First-principles data

RuCuBaYO5 in P4mm | MACE-MPA-0 (machine-learned potential) | V/N: 13.4 Å³ per atom
antifluorite Na2Se, -2% [001] uniaxial strain | LDA | V/N: 24.4 Å³ per atom [experimental value: unstrained Na2Se (Fm-3m): volume = 26.31 Å³/atom (diffraction)]
Ag2ClBr in R-3m, -3% biaxial strain in the (0001) plane | PBE | V/N: 23.0 Å³ per atom
AlInO3 in P63/mmc, at 6 GPa | PBE | V/N: 10.9 Å³ per atom
NbZrN2 in P4/mmm, +1.2% isotropic strain within the (001) plane | r2SCAN | V/N: 11.6 Å³ per atom
As2Se3 in C2/m, -1% [001] uniaxial strain | PBE+D3(BJ) | V/N: 22.8 Å³ per atom [experimental value: unstrained As2Se3 (C2/m): volume = 23.13 Å³/atom (diffraction)]
Al10MoW in P312, -1% [11-20] uniaxial strain | PET-OMAD-S (machine-learned potential) | V/N: 15.0 Å³ per atom
KNa2Cl3 in Immm, +1% uniaxial strain along [100] | LDA | V/N: 23.2 Å³ per atom
MnFeSb2O6 in Cm | MACE-MPA-0 (machine-learned potential) (remark: doubtful: it relaxed to a cell whose proportions differ from the given one's by over 8%) | V/N: 13.9 Å³ per atom
YMg2 in P63/mmc | PBEsol | V/N: 25.8 Å³ per atom
24R-SiC in R3m, +1.2% isotropic strain within the (0001) plane | Tersoff (force field) | V/N: 10.0 Å³ per atom [experimental value: unstrained SiC (24-layer polytype, R3m): volume = 10.37 Å³/atom (diffraction)]
ZrTaCN in R3m | PET-OMAD-S (machine-learned potential) | V/N: 11.4 Å³ per atom
RuSnSr2O6 in I4/m | PBEsol | V/N: 12.6 Å³ per atom
Mo4N3 in I4/mmm | SevenNet-0 (machine-learned potential) | V/N: 11.3 Å³ per atom
GeSi3C3Sn in Pm, +0.75% [001] uniaxial strain | PET-OMat-S (machine-learned potential) | V/N: 14.3 Å³ per atom
Sn2Ti2S7Se in P3m1, +0.8% [1-100] uniaxial strain | PBE+D3(BJ) | V/N: 21.1 Å³ per atom